According to LDA, zinc telluride (+0.5% equibiaxial strain in (001)) has an electron effective mass of 0.08 m_e. In the lab, unstrained ZnTe (F-43m) shows an electron mass of 0.124 m_e. At the MS2 level, beta-silicon carbide (-2.4% uniaxial deformation along [110]) shows an electron effective mass of 0.29 m_e. Experiment gives unstrained SiC (cubic, F-43m) an electron mass of 0.345 m_e (average mass at X valley). According to PW91, beta-cesium chloride has an electron effective mass of 0.41 m_e. According to PBE, gallium arsenide (at a pressure of 4 GPa) has an electron effective mass of 0.03 m_e. When GaAs (zinc blende, F-43m) at ambient pressure is measured, the electron mass is 0.067 m_e (literature value). At the PBE level, tetragonal MgHgS2 (#115) (+2% equibiaxial strain in (001)) shows an electron effective mass of 0.15 m_e. At the PBEsol level, trigonal ScAlN2 (#156) shows an electron effective mass of 1.08 m_e. At the PBE+D3(BJ) level, CaF2 (Fm-3m) (-1% biaxial strain in the (001) plane) shows an electron effective mass of 0.55 m_e. According to TASK, rock-salt calcium selenide (-3% equibiaxial strain in (001)) (remark: doubtful) has an electron effective mass of 0.38 m_e. According to LDA, tetragonal ScInN2 (#123) (at a pressure of 12 GPa) (remark: doubtful) has an electron effective mass of 0.27 m_e. According to LDA, trigonal CaAlSiH (#156) (-3% equibiaxial strain in (0001)) has an electron effective mass of 0.36 m_e. At the r2SCAN level, indium phosphide (at a pressure of 6 GPa) shows an electron effective mass of 0.10 m_e. In the lab, InP (F-43m) at ambient pressure shows an electron mass of 0.075 m_e (300 K). At the PBEsol level, rhombohedral PbCdSe2 (#166) (remark: doubtful: the gap is so narrow that the bands may be inverted) shows an electron effective mass of 0.19 m_e.